When ZrHfNbN3 (space group P3m1) is calculated with vdW-DF3-opt1, the volume is 11.4 Å³ per atom.

We ran HSE06 hybrid DFT on Li2MgZnH6 (space group R3) and found that its volume is 8.9 Å³ per atom.

Measurements on unstrained MnCo2Si (Fm-3m) find a volume of 11.09 Å³/atom (diffraction). We ran DFT (PBEsol) on Heusler MnCo2Si (biaxial ε_∥ = +3%, (110) plane) and found that its volume is 11.2 Å³ per atom.

When In2C3N6 (space group R32, no. 155) is calculated with r2SCAN+SOC, the volume is 14.4 Å³ per atom.